First-principles data

chromium tetraboride (CrB4) in Immm by DFT-r2SCAN → average volume per atom 7.4 Å³/atom; vs experiment: volume = 7.45 Å³/atom (diffraction)
(211)-oriented chalcopyrite zinc tin nitride surface by DFT-r2SCAN (remark: may be polar) → specific surface energy 1.86 J/m²
Zn4SeS3 in R3m by Boltzmann equation in the hybrid HSE06 → wave-like tunneling fraction of κ_L at 300 K from the Boltzmann transport equation with HSE06 2.00 %, ratio of κ_L along the most conductive direction to that along the least conductive at 300 K (Boltzmann transport, HSE06) 1.13, HSE06 lattice thermal conductivity along the least conductive direction at 300 K 16.8 W/m·K, mean frequency-normalised phonon linewidth at 300 K from HSE06 Boltzmann transport 1.70 %, HSE06-BTE ⟨κ_l⟩ at 300 K 18.28 W/m·K
GdAuTi2O6 in Pmc2_1 by HSE06, on the structure from r2SCAN, of the electrons alone, at long wavelengths → optical birefringence from the HSE06 hybrid functional 0.181, HSE06 refractive index 2.414
(10-12)-oriented ZrBeSi surface in P6_3/mmc by DFT-r2SCAN → specific surface energy 2.07 J/m²
mercury(II) metavanadate (HgV2O6) in Pbcn by a fit to the RPA's screening (on r2SCAN's bands) → inverse screening length 1.41 Å⁻¹
Ra4Pt5Cd in C2/m by DFT-r2SCAN → ω_log (r2SCAN) 6.6 meV, λ⟨ω²⟩ (r2SCAN) 8 meV²
AgRuO4 in I4_1/a by DFT-r2SCAN → net magnetization 0.04 μ_B/atom
BSF in Pnnm by HSE06+D3 → E_f -1.56 eV per atom
AgTeO3 in P21/m by DD-r2SCANH with spin-orbit coupling → E_g^dir − E_g (DD-r2SCANH) 0.19 eV
Y4InS3 in Pm-3m by DFT-r2SCAN → E_f -1.78 eV per atom
Ba5Nb5O14 in P2/m by DFT-r2SCAN → calculated E_gap 0.00 eV
BiInSnGeTe6 in P-3 by r2SCAN+rVV10 → calculated E_gap 0.82 eV
(101)-oriented La2BeO4 surface in P2_1/c by DFT-r2SCAN → specific surface energy 0.92 J/m²
rutile TiO2 in P42/mnm by DFT-r2SCAN → E_f -3.33 eV per atom; vs experiment: formation enthalpy = -945 kJ/mol (rutile, 298 K)
PdRe2O8 in P-4 by vdW-DF3-opt2 → density ρ 5.41 g/cc, formation energy with respect to competing phases 50 meV per atom
AZTS (Ag2ZnSnS4) in I-42m, temperature: 300 by Boltzmann equation in PET-MAD, on a structure that the potential relaxed and DFT didn't → ratio of coherences' conductivity κ_C to total lattice thermal conductivity at 300 K (Boltzmann equation, machine-learned force field) 10.51 %, MLIP-BTE ratio of four-phonon to total scattering for heat-conducting modes at T = 300 K 23.1 %, κ-weighted median phonon MFP (MLIP, BTE, 300 K) 8.2 nm, a-axis lattice thermal conductivity at 300 K (BTE, machine-learned potential) 1.49 W/m·K, b-axis lattice thermal conductivity at 300 K (machine-learned interatomic potential, phonon BTE) 1.49 W/m·K, c-axis lattice thermal conductivity at 300 K from the Boltzmann transport equation with a machine-learned potential 0.99 W/m·K
(013)-oriented RuRhIrZnGa2Ge2 surface in Pnn2 by DFT-r2SCAN → specific surface energy 1.52 J/m²
Ti3Nb9AlSb3 in R3 by DFT-r2SCAN → ω_log (r2SCAN) 16.6 meV, λ_L (clean limit, r2SCAN) 127 nm, clean-limit coherence length (r2SCAN) 6 nm, spread of SC gap Δ(k) over the FS, r2SCAN 21 %, λ⟨ω²⟩ (r2SCAN) 441 meV²
Li3Mg4Al3 in P6_3/mmc by DFT-r2SCAN → net magnetization 0.00 μ_B/atom
bixbyite-type bismuth trioxide by DFT-HSE06 → calculated E_gap 2.72 eV; vs experiment: Bi2O3 (α, monoclinic, P21/c): band gap = 2.8 eV
MgAl2Se4 in R-3m by HSE06+D3 → calculated smallest direct gap 2.26 eV, density ρ 4.08 g/cc, formation energy with respect to competing phases 43 meV per atom
ScVC2 in Pnma by DFT-r2SCAN → E_f -0.56 eV per atom
GeV(BO3)2 in R-3, temperature: 300 by DFT-HSE06 (remark: without scattering by spins) → BTE-calculated κ_latt in the direction of easiest heat flow at 300 K (DFT-HSE06) 28.68 W/m·K, orientation-averaged phonon thermal conductivity at 300 K excluding phonon-isotope scattering (BTE with the HSE06 hybrid functional) 25.51 W/m·K, aa component of the lattice thermal conductivity tensor at 300 K (phonon Boltzmann equation, DFT-HSE06) 28.68 W/m·K, κ_ph,b (300 K, HSE06 BTE) 28.68 W/m·K, κ_L,c (300 K, BTE, HSE06) 16.97 W/m·K
Li4PbTe3 in R-3m by DFT-HSE06 → calculated E_gap 2.36 eV
(11-20)-oriented Ni2In-type MnCoSi surface in P6_3/mmc by DFT-r2SCAN → specific surface energy 2.02 J/m²
Pd2HfS6 in P-3m1 by DFT-HSE06 → calculated smallest direct gap 1.18 eV
ScHf2Ir2PtSnBiTe in Imm2 by DFT-r2SCAN → E_f -0.93 eV per atom
MgNi2Sn in Fm-3m, spin-orbit: if heavy by the Boltzmann equation for a metal (r2SCAN, scaled by Ziman's formula, with PBEsol's spin-orbit correction) → phonon-limited resistivity at 77 K from the Ziman formula (r2SCAN, including any spin-orbit correction) 1.62 micro-ohm cm
CoAl4Si in I4/mcm, spin-orbit: if heavy by DFT-r2SCAN → logarithmic moment ω_log of the Eliashberg spectral function at the r2SCAN level, after any spin-orbit correction 22.0 meV, r2SCAN London penetration depth λ_L in the clean limit, including any SOC correction 58 nm, ξ_clean (r²SCAN, incl. spin-orbit coupling correction, if any) 237 nm, superconducting gap variation across the Fermi surface (r2SCAN, SOC-corrected where applicable) 43 %, λ × mean-squared phonon energy from r2SCAN (SOC correction included, if any) 379 meV²
InAlTe2I2 in Pc by r2SCAN+rVV10 → compression modulus 20 GPa
TlPb2InSe4 in C2/m by DFT-r2SCAN → static dielectric constant κ 40.8